Computed values

compound; space group; system; experimental value; method; atomic volume [Å³/atom]
Pb₄Zn₄CoY₂; Pmm2; -; -; SevenNet-l3i5 (machine-learned potential); 23
beta-quartz germanium dioxide; P6₂22; -; GeO2 (P42/mnm): volume = 9.20 Å³/atom (diffraction); DFT-LDA; 16
NaBiO₃ (sodium bismuthate); C2/m; -; NaBiO3 (R-3): volume = 14.31 Å³/atom (diffraction); r2SCAN meta-GGA; 15
zinc-blende Si₀.₅Ge₀.₅; F4̄3m; at 2 GPa; -; Tersoff (force field); 21